## Ti3SnH2 (space group P42/mmc)
DFT (r2SCAN) results
remark: the magnetic order is undecided
maximum local moment m_max: 0.22 μB
spontaneous magnetization: 0.20 T
absolute spin polarisation at the Fermi level: 20 %
energy advantage of parallel spin alignment over the best alternative arrangement: 4 meV per magnetic atom

## GdLuS3 (space group Pnma)
DFT (r2SCAN) results
ρ_calc: 6.18 g/cm^3
energy above the lowest-energy combination of other phases: 16 meV atom⁻¹
cohesive energy per atom: 5.77 eV per atom

## CuPt-ordered Ga2AsP
HSEsol results
formation energy: -0.47 eV per atom

## Cs2SrTl4Bi2 (space group I4/mmm)
DFT-PBE results
magnetic moment per atom: 0.00 Bohr magnetons per atom

## CsCl-type CsF (space group Pm-3m)
hybrid DFT (HSE06) results
calculated VBM–CBM gap: 8.01 eV
observed: CsF (Fm-3m): band gap 10.0 eV

## Rh4Cu2P3 (space group P-3m1)
DFT (r2SCAN) results
ρ_calc: 8.48 g/cm^3
energy above the lowest-energy combination of other phases: 110 meV atom⁻¹
cohesive energy per atom: 4.93 eV per atom
electronic DOS g(EF): 0.64 per eV per atom

## Y2Al (space group Pnma)
DFT (r2SCAN) results
mean atomic volume: 26.7 Å3/atom

## Rb2WNF5 (space group Cm)
DFT (r2SCAN) results
mean atomic volume: 17.1 Å3/atom

## NdMg3 (space group Pm-3m)
DFT-PBE results
mean atomic volume: 26.9 Å3/atom
observed: NdMg3 (Fm-3m): volume 25.23 Å³/atom (diffraction)

## Y2FeC4 (space group Ibam)
DFT (r2SCAN) results
remark: the magnetic order is undecided
magnetic moment per atom: 0.00 Bohr magnetons per atom

## ThCu2Sn2 (space group P4/nmm)
DFT (r2SCAN) results
ρ_calc: 9.54 g/cm^3
cohesive energy per atom: 4.42 eV per atom
electronic DOS g(EF): 0.22 per eV per atom

## Li5Yb2BiSb2 (space group I4mm)
r²SCAN+rVV10 results
compression modulus: 38 GPa